At the PBE level, substitutional O on the N site (site 1 of 3) in ordered Hf$_{0.6}$Zr$_{0.4}$N [R$\bar{3}$m, rhombohedral] (6.67% O substitution) shows an electronic DOS in a window of about ±0.4 eV centered on the Fermi energy of 0.330 states/eV per atom.
According to PET-OMat-S (machine-learned potential), wurtzite ZnTe [P63mc] has a formation energy per atom of -0.47 eV atom⁻¹. In experiments on ZnTe (F-43m), the formation enthalpy is -119 kJ/mol (at 298 K).
According to LDA, a 2D sheet of orthorhombic PdS$_2$ (4 layers thick) has an E$_{vac}$ − E$_{VBM}$ of 5.13 eV.
According to PBE0@PBE, a 2D sheet of WSeS [C2/m, monoclinic] (3 layers thick) has an E$_{vac}$ − E$_{VBM}$ of 5.52 eV.
At the revPBE level, substitutional P on the S site in a sheet of MoSTe (25% P substitution) (remark: doubtful) shows a workfunction of 4.30 eV.
At the PBE level, MnP-type NiSi (remark: doubtful: it includes the strain energy of another functional's geometry) shows a formation energy per atom of -0.46 eV atom⁻¹. In the lab, it shows a formation enthalpy of -20.6 kcal/mol (298 K).
At the rev-vdW-DF2 level, a neutral Se monovacancy (next to 2 Mo and 1 W) in NbW$_2$MoSe$_8$ [Pmm2, orthorhombic] (24-atom supercell) shows a mean outward displacement of first-shell atoms from the defect site of -0.036 Å and a greatest distance moved by any host atom of 0.060 Å.
According to PET-OMat-S (machine-learned potential), Ca substituting for La in LaHg2 [P6/mmm] (under -3% of biaxial strain in the (0001) plane, 1 in 12) has a substitutional energy of 0.12 eV.
According to HSE06@PBE, ordered GaSe$_{0.75}$S$_{0.25}$ [P3m1, trigonal] has a computed widest DOS gap near the Fermi level E$_F$ of 1.866 eV and a computed energy separation between the highest filled and lowest empty states of 1.866 eV.
At the PET-OMat-S (machine-learned potential) level, YSc$_5$N$_6$ [C2/m, monoclinic] shows a VRH shear modulus G of 141.2 GPa, an aggregate Young's modulus Y (VRH) of 337.1 GPa, a ν$_{VRH}$ of 0.194, a polycrystalline longitudinal sound velocity of 9.033 km/s, an aggregate shear-wave velocity V$_S$ of 5.566 km/s and a Debye temperature (elastic) of 796.9 K.
At the MACE-MPA-0+D3(BJ) (machine-learned potential) level, Cs2Ag2I3Cl3 [Fmm2] shows a frequency of the highest optical mode at Γ in the computed cell of 279.9 cm^-1.
According to PBE, Ag$_3$AsO$_4$ [P$\bar{4}$3n, cubic] has a length of lattice vector a of 6.242 Å, a calculated density of 6.316 g/cm³, an average nearest-neighbor distance of 1.994 Å and an avg. distance from As to its 4 NNs of 1.748 Å. As measured, it has a = 6.12 Å (cubic (H2_1)) and a density of 6.657 g/cm³.
According to PBE, rock-salt CdS [Fm$\bar{3}$m, cubic] has a polycrystalline longitudinal sound velocity of 4.494 km/s, an aggregate shear-wave velocity V$_S$ of 2.408 km/s and a Debye temperature (elastic) of 291.1 K. Experimentally, CdS (P63mc) has a longitudinal speed of sound of 4.47 km/s, a transverse speed of sound of 1.8 km/s (300 K) and a Debye temperature of 219 K.
According to PBEsol, hexagonal diamond Si(10$\bar{1}$0) [P6$_3$/mmc, hexagonal] (hydrogen-terminated film, 16.6 Å thick) has an E$_{vac}$ − E$_{VBM}$ of 4.42 eV.
At the PBE level, ordered NiGe$_{0.5}$Si$_{0.5}$(010) [Pmc2$_1$, orthorhombic] (d$_{slab}$ = 17.2 Å) shows an average nearest-neighbor distance of 2.308 Å, a z$_{max}$ − z$_{min}$ of the slab's atomic positions of 15.71 Å and a smallest interatomic separation of 2.229 Å.
At the PBE0@PBE level, the (11-20) surface of LaYO3 [P3m1] (3.8 Å film) shows an electron affinity χ of 0.91 eV.
At the r2SCAN level, the (111) surface of fluorite-type Al2Cu [Fm-3m] (6.6 Å film) shows an electronic DOS in a window of about ±0.2 eV centered on the Fermi energy of 0.534 states/eV per atom.
According to SevenNet-0 (machine-learned potential), substitutional Li on the Na site in Na$_2$Ti$_2$Sb$_2$O [I4/mmm, tetragonal] (site fraction 1/10) has a substitutional energy of -0.14 eV.
At the HSE06@PBE level, 3C-SiC(110) (hydrogen-terminated film, 9.3 Å thick) shows a computed E$_{gap}$ of 2.99 eV. As measured, bulk SiC (β (cubic, diamond-type), F-43m) has a band gap of 2.2 eV.
According to PBEsol, Au$_2$Ni$_3$Sn$_2$(001) [C2/m, monoclinic] (d$_{slab}$ = 15.1 Å) has a workfunction of 4.45 eV.
At the LDA level, the (11-20) surface of GaAlNAs [P3m1] (7.1 Å film) shows an E$_{vac}$ − E$_{VBM}$ of 5.03 eV.
At the MACE-MPA-0+D3(BJ) (machine-learned potential) level, HfZr$_5$N$_6$O$_3$ [Cm, monoclinic] shows a VRH shear modulus G of 74.72 GPa, an aggregate Young's modulus Y (VRH) of 199.8 GPa, a frequency of the highest optical mode at Γ in the computed cell of 724.6 cm^-1, a mixing energy relative to Hf$_2$N$_2$O and Zr$_2$N$_2$O in the Cm structure of 0.186 meV atom⁻¹, a ν$_{VRH}$ of 0.337 and a polycrystalline longitudinal sound velocity of 6.593 km/s.
At the r2SCAN+D3(BJ) level, Pb substituting for Li in KLiTe [P4/nmm] (under +1.5% of biaxial strain in the (001) plane, 1 in 8) shows a total magnetization of the cell of 1 μ_B and a maximum local spin moment of 0.228 μ_B.
At the r2SCAN level, BaAl4 [I4/mmm] shows a formation energy per atom of -0.28 eV atom⁻¹. As measured, BaAl4 (I4/mmm) has a formation enthalpy of -28 kcal/mol (298 K).